Calculated properties

With v2-sregTM, we obtain for MgRh4Al3 [P4/mmm] an electronic DOS in a window of about ±0.4 eV centered on the Fermi energy of 0.182 states/eV per atom.
Calculations on a Co substitutional on Ni in Ni2Mg [#227] (1 in 16) with TM (remark: doubtful) yield a total spin magnetic moment of the cell of 2.398 μB.
With r2SCAN meta-GGA, we obtain for a neutral Zn vacancy (next to 4 S) in HgZn4S3Te2 [Cm] (30-atom cell, from the pure elements) a formation energy E_f of 3.38 eV.
Calculations on rhombohedral trinickel diselenide (10-10) (5.1 Å film) with r²SCAN+rVV10 yield an E_vac − EF of 4.95 eV.
Calculations on AuPdZr4 [#123] with r2SCAN meta-GGA yield an E_f of -0.48 eV per atom.
With WC, we obtain for NiTiP (001) [#62] (6.9 Å film) a computed Eg of 0.00 eV.
Calculations on a Sb substitutional on Co in γ′-Co3Ta (1 in 24) with r²SCAN+rVV10 (remark: doubtful) yield an energy of substitution of 0.82 eV.
In experiments on CrI3 (R-3), the optical gap is 1.5 eV (film, 1 layer, differential reflectance). Calculations on a sheet of CrI3 [R-3] (2 layers) with MVS yield a computed Eg of 1.13 eV.
Calculations on Ni2V2O7 [C2/m] with PET-OMat-S (machine-learned potential) yield an arithmetic mean of the Voigt and Reuss shear moduli of 47.17 GPa, a modulus of elasticity (Hill average) of 125.1 GPa, a Poisson's ratio (Voigt–Reuss–Hill average) of 0.326, a polycrystalline longitudinal sound velocity of 6.706 km/s, a vt (polycrystal) of 3.406 km/s and an elastic-constant Debye temperature TD of 492.4 K.
Calculations on a neutral O vacancy (site 1 of 4) in NaAuS2O8 [P21/c] (48-atom cell) with WC yield a computed occupied-unoccupied gap of 1.404 eV.
With DFT (PBEsol), we obtain for Ru2CaC2 (100) [#139] (3.8 Å film) an electronic DOS in a window of about ±0.2 eV centered on the Fermi energy of 0.468 states/eV per atom.
With HSE06 hybrid DFT, we obtain for a Si substitutional on C in cubic tantalum carbide (1 in 27) an electronic DOS in a window of about ±0.4 eV centered on the Fermi energy of 0.249 states/eV per atom.